Calculated properties

With DFT-r2SCAN, we obtain for a (001)-oriented surface of FeSi-type OsSi (space group P2₁3, No. 198) (9.6 Å film) an average nearest-neighbor distance of 2.370 Å, a film thickness (nucleus to nucleus) of 8.271 Å and a shortest interatomic contact of 2.292 Å.

Calculations on a sheet of monoclinic InSe (space group C2/m) (3 layers) with r2SCAN+rVV10 yield an ionization energy of 5.7 eV.

Calculations on a neutral V_P center (next to 1 Al, 1 Ga and 2 In) in In₂AlGaP₃As (space group Amm2, No. 38) (32-atom cell) with DFT-r2SCAN yield a mean outward displacement of first-shell atoms from the defect site of -0.135 Å and a largest atomic shift in the host crystal of 0.582 Å.

Calculations on a (112̄0)-oriented surface of Zn₃S₂Se (space group P3m1, No. 156) (7.7 Å film) with DFT-PBEsol yield an ionization energy of 5.9 eV.

With DFT-HSE06, we obtain for a (101̄0)-oriented surface of Ge₃Si (space group P6₃mc, No. 186) (3.4 Å film, hydrogen-capped) a calculated lowest direct bandgap of 2.580 eV.

Calculations on ScAl₂Ga₃As₆ (space group P31m, No. 157) with GFN1-xTB (tight binding) yield a maximum zone-centre phonon frequency ω_max of the modelled cell of 380.7 cm-1.

With DFT-PBEsol, we obtain for a Ga_Zn center in LiZnSb (space group Cmc2₁, No. 36) (1 in 8) a substitutional energy of 0.7 eV.

Calculations on a (100)-oriented surface of Si (space group C2/m, No. 12) (10.4 Å film, hydrogen-capped) with HSE06@PBE yield a calculated lowest direct bandgap of 1.786 eV. When bulk Si (Fd-3m) is measured, the smallest direct gap is 3.4 eV (298 K, at Γ).

Calculations on Mg substituting for Mn in Hf2Mn (space group Fd-3m) (1 in 8) with DFT-PBEsol yield a unit cell dimension a of 11.98 Å, an average of the 12 shortest interatomic distances from the doping site of 2.922 Å and a ΔV/V (per-atom volumes) of 3.094 %.

Calculations on a neutral Tl_Ni center in Ni₂TlS₂ (space group I4/mmm, No. 139) (25-atom cell, from the pure elements) with PET-OMat-S (machine-learned potential) yield a formation energy of 2.0 eV.

Calculations on the (10-11) surface of GeSb2Te4 (space group R-3m) (7.3 Å film) with DFT-PBEsol yield a surface energy of 0.3 J m-2.

With DFT (LDA), we obtain for a 2D sheet of Hf₃ZrSe₈ (space group C2/m, No. 12) (1 layer) an ionization energy of 5.7 eV.

With PBE+D3(BJ), we obtain for a neutral V_Zr center in HfZr₂Se₆ (space group P3̄m1, No. 164) (36-atom cell) (remark: doubtful: the moment doesn't fit the electron count, so bands are partly filled on this k-mesh) a net spin magnetisation per cell of 1.751 μ_B and a largest on-site spin moment of 0.187 μ_B.

With DFT-r2SCAN, we obtain for a (101)-oriented surface of CuAl2-type AgIn₂ (11.1 Å film) a work function Φ of 4.1 eV.

With revTPSS, we obtain for a slab model of the (0001) surface of SiO₂ (about 9 Å thick) a calculated E_gap of 3.8 eV.

With DFT-PBEsol, we obtain for TaVN₂ (space group P6̄m2, No. 187) a unit cell dimension a of 2.840 Å and a cell length c of 5.494 Å.

With DFT-PBEsol, we obtain for Mg₂Zn₂SiGeS₈ (space group C2/m, No. 12) a shear sound speed (polycrystalline) of 2.743 km s⁻¹ and a Debye temperature from elastic constants of 344.6 K.

With revPBE, we obtain for CdSiO₃ (space group Cm, No. 8) (remark: doubtful: it relaxed to a cell whose proportions differ from the given one's by over 8%) a volume per atom of 13 Å^3/atom. As measured, CdSiO3 (P21/c) has a volume of 12.62 Å³/atom (293 K, diffraction).

Calculations on a 2D sheet of WMoSe₄ (space group Pmmn, No. 59) (1 layer) with optB88-vdW yield an ionization energy of 5.4 eV.

Calculations on a neutral Mo_W center in W₂MoC₃ (space group P6̄m2, No. 187) (24-atom cell, from the pure elements) with DFT-r2SCAN yield a formation energy of 0.0 eV.

Calculations on FeCoNi (space group Imm2, No. 44) with PET-OMat-S (machine-learned potential) yield a softest optical mode frequency at q = 0 (negative if unstable) of 175.2 cm-1.

With DFT-PBEsol, we obtain for the (100) surface of V2RuCoGe2 (space group Pmn21) (9.4 Å film) a D(E) averaged from about 0.2 eV below to about 0.2 eV above EF of 1.049 states/eV per atom.

Calculations on a Ta_W center in 2H-WS₂ (space group P6₃/mmc, No. 194) (1 in 8) with MACE-MPA-0 (machine-learned potential) (remark: doubtful: it includes the strain energy of another functional's geometry) yield a substitutional energy of -0.3 eV.

Calculations on a (100)-oriented surface of Al₃P₂As (space group I4̄m2, No. 119) (3.9 Å film) with DFT-PBE yield an EA of 3.7 eV.